- SnF4 (tin(IV) fluoride) [I4/mmm]: r2SCAN average volume per atom 13 Å^3/atom; vs measured: volume = 13.01 Å³/atom (diffraction)